Simulation summary

- TaSi₇C₃Ge₅ (R3m): r2SCAN average volume per atom 17 Å^3/atom
- Nb₃WS₆ (R3): PET-OMAD-S (machine-learned potential) average volume per atom 17 Å^3/atom
- PrFeSi (P4/nmm): SevenNet-0 (machine-learned potential) (remark: doubtful: it relaxed to a cell whose proportions differ from the given one's by over 8%) average volume per atom 20 Å^3/atom
- ordered Sn₀.₁₈₇₅Ge₀.₇₅Si₀.₀₆₂₅ (R3m): PBEsol average volume per atom 25 Å^3/atom
- Ti3Co5 (Cmmm): PBEsol average volume per atom 12 Å^3/atom
- La₄Hf₂O (I4/mmm): PBEsol average volume per atom 28 Å^3/atom
- chalcopyrite CuInS₂ (I-42d), P = 1.5 GPa: r2SCAN average volume per atom 21 Å^3/atom [lab value: CuInS2 (I-42d) at ambient pressure: volume = 21.04 Å³/atom (diffraction)]
- Ni₂CoCuIn₂ (P3m1), -1.5% (0001) biaxial strain: SevenNet-l3i5 (machine-learned potential) average volume per atom 14 Å^3/atom
- K2AgMnBr6 (C2/m), spins alternating (010) planes: r2SCAN average volume per atom 30 Å^3/atom
- TiVHf₂S₈ (P-3m1): rVV10 average volume per atom 21 Å^3/atom
- In₅GaNAs₅ (Cm), P = 4 GPa: PET-OMat-S (machine-learned potential) average volume per atom 24 Å^3/atom
- CS₂ (Pbcn): rVV10 average volume per atom 25 Å^3/atom
- Zr₈OsRu (P-1), [001] axis strained uniaxially by +1.6%: HSE06 average volume per atom 21 Å^3/atom
- BeHg₃S₄ (P-43m): PET-MAD-S 1.6 (machine-learned potential) average volume per atom 23 Å^3/atom
- RbCd4P2Bi (R-3m): mBEEF average volume per atom 28 Å^3/atom
- Sc₂TaNbO₈ (Pnc2), +1.2% (001) biaxial strain: MACE-MPA-0 (machine-learned potential) average volume per atom 12 Å^3/atom
- FeMn₂PtNi₄ (Pmmm): HSE06 (remark: not the ground state; doubtful: it relaxed to a cell whose proportions differ from the given one's by over 8%) average volume per atom 13 Å^3/atom
- Ca₃Ti₂O₇ (Imm2): r2SCAN average volume per atom 12 Å^3/atom
- Ca3V2O8 (C2/m), -2.25% uniaxial strain along [010]: PBEsol average volume per atom 13 Å^3/atom
- CH4 (I-43m), at 1 GPa: HSE06+D3 (remark: doubtful: two programs disagree under rVV10) average volume per atom 8 Å^3/atom
- HfMo₂Se₈ (P-3m1): PET-OMAD-S+D3(BJ) (machine-learned potential) (remark: doubtful: it relaxed to a cell whose proportions differ from the given one's by over 8%) average volume per atom 25 Å^3/atom
- HgZnSe2 (P-4m2), Pm order with 67% unlike pairs: HSE06 average volume per atom 26 Å^3/atom
- NaGaO2 (P63/mmc): PBEsol average volume per atom 12 Å^3/atom [lab value: NaGaO2 (Pna21): volume = 13.12 Å³/atom (diffraction)]
- Ba₂Mg₂SiGe (Pmc2₁): r2SCAN+D3(BJ) average volume per atom 28 Å^3/atom
- L21 Ni₂CuSn, -2% (111) biaxial strain: PBEsol average volume per atom 13 Å^3/atom [lab value: unstrained Ni2CuSn (Fm-3m): volume = 13.05 Å³/atom (diffraction)]
- ordered NbW₀.₅Mo₂.₅ (Imm2): PBEsol average volume per atom 16 Å^3/atom
- MnCuZn₆ (Fm-3m): MACE-MPA-0 (machine-learned potential) (remark: not the ground state) average volume per atom 14 Å^3/atom
- Li2MoS4 (Fd-3m): B3PW91 average volume per atom 21 Å^3/atom
- SnGeSeTe (R3m), -2% (10-10) biaxial strain: mBEEF average volume per atom 26 Å^3/atom
- VMnAl₂ (P4/mmm), +1.5% (001) biaxial strain: PBEsol average volume per atom 13 Å^3/atom
- KCs3I4 (Cmmm): r2SCAN-L average volume per atom 54 Å^3/atom
- CaAuIn3 (I4mm): r2SCAN average volume per atom 25 Å^3/atom